First-principles data

Ti2NbCN2 in Amm2, #38, biaxially strained by +0.5% in the (100) plane / PET-OMAD-S (machine-learned potential) / average volume per atom: 10.0 Å³/atom
rock-salt InN in Fm-3m / r2SCAN / average volume per atom: 12.7 Å³/atom; vs observed: InN (P63mc): volume = 15.39 Å³/atom (diffraction)
β-quartz SiO2, biaxially strained by -1.2% in the (11-20) plane / SevenNet-l3i5+D3(BJ) (machine-learned potential) / average volume per atom: 13.7 Å³/atom; vs observed: unstrained SiO2 (P6222): volume = 13.23 Å³/atom (diffraction)
Al3InP4 in P-43m, -0.5% uniaxial strain along [001] / PBE+D3(BJ) / average volume per atom: 21.7 Å³/atom